DFT results

Within HSE06, ordered Ca2SeBr0.5Cl1.5 in Cm is found to have a theoretical minimum vertical band gap of 4.386 eV.
RbMgH2F in P4/mmm (+2.25% uniaxial strain along [110], other dimensions held) was studied in HSE06, where its theoretical minimum vertical band gap equals 4.865 eV, its energy relative to the unstrained structure equals 1.848 meV per atom and its uniaxial stress (+ tensile, − compressive) equals 1.861 GPa.
SrPbF6 in R-3 (on the lattice of BaPbF6) was studied in PBEsol, where its theoretical minimum vertical band gap equals 2.962 eV.
SrMg2Se3 in Immm (keeping the CaMg2Se3 lattice) was studied in PBEsol, where its theoretical minimum vertical band gap equals 2.033 eV.
KInTe2 in I-4m2 was studied in PBEsol, where its theoretical minimum vertical band gap equals 0.802 eV.
Within AM05, Si2CN4 in Aea2 is found to have a theoretical minimum vertical band gap of 4.401 eV.
CaMgO2 in Pmmn (+2.4% biaxial strain in the (001) plane) was studied in DD-RSH-CAM, where its theoretical minimum vertical band gap equals 7.217 eV.
Mg3Hg3S4Se2 in P3m1 (keeping the Cd3Hg3S4Se2 lattice) was studied in HSE06, where its theoretical minimum vertical band gap equals 0.800 eV.
Within HSE06, ordered GaP0.5As0.5 in Pmn2_1 is found to have a theoretical minimum vertical band gap of 2.025 eV. Measurements on GaP0.5As0.5 (alloy, F-43m) find a smallest direct gap of 2.04 eV (polycrystal, 1e+17 carriers per cm³, 300 K, electroreflectance).
HgIn2Se4 in P-42m was studied in HSE06, where its theoretical minimum vertical band gap equals 1.466 eV. In the lab, HgIn2Se4 (I-4) shows a band gap of 1.58 eV (experimental column of Table 2).
Within WC, BeCu2SiSe4 in I-42m is found to have a theoretical minimum vertical band gap of 0.597 eV.
Within HISS, ordered PtZr0.5Ti0.5S2Se2 in C2/m is found to have a theoretical minimum vertical band gap of 1.335 eV.
Within GW (G₀W₀@HSE06), CdGaAsS in R3m (under biaxial strain of +2% in the (0001) plane, other dimensions fixed) is found to have a theoretical minimum vertical band gap of 1.535 eV.
MgY2SiO6 in I4/m was studied in HSE06, where its theoretical minimum vertical band gap equals 5.342 eV.
stannite Cu2ZnGeSe4 in I-42m (ε_[100] = -2.4%, uniaxial) was studied in PBEsol0, where its theoretical minimum vertical band gap equals 1.536 eV, its energy relative to the unstrained structure equals 2.011 meV per atom and its uniaxial stress (+ tensile, − compressive) equals -1.223 GPa. Experiment gives unstrained Cu2ZnGeSe4 (I-4) a band gap of 1.38 eV (powder, diffuse reflectance).
Within HSE12s, Cu2CdSnS2Te2 in Fmm2 (under 1 GPa) is found to have a theoretical minimum vertical band gap of 0.658 eV.
Tl3TaS4 in I-43m was studied in DD-RSH-CAM, where its theoretical minimum vertical band gap equals 3.675 eV. In the lab, it shows a band gap of 2.6 eV.
Within DD-RSH-CAM, ZnHfO3 in R-3 is found to have a theoretical minimum vertical band gap of 7.308 eV.
CaAl2Te2Se2 in Pnc2 was studied in HSE06, where its theoretical minimum vertical band gap equals 2.880 eV.
MgZn5CdTe7 in Cm was studied in evGW0@r2SCAN, where its theoretical minimum vertical band gap equals 2.433 eV.
InGa2P3 in P6_3mc was studied in HSE06, where its theoretical minimum vertical band gap equals 1.730 eV.
Within HISS, CdSn2I6 in C2/m (ε_[100] = +1%, uniaxial) is found to have a theoretical minimum vertical band gap of 2.784 eV.
Within HSE06, Rb3Al2GaBi3H3 in R3 (ε_[1-100] = +1%, uniaxial) is found to have a theoretical minimum vertical band gap of 0.804 eV, an energy relative to the unstrained structure of 0.427 meV per atom and a uniaxial stress (+ tensile, − compressive) of 0.481 GPa.
BeO in P4_2/mnm was studied in HSE06, where its theoretical minimum vertical band gap equals 9.179 eV. When BeO (P63mc) is measured, the band gap is 10.6 eV.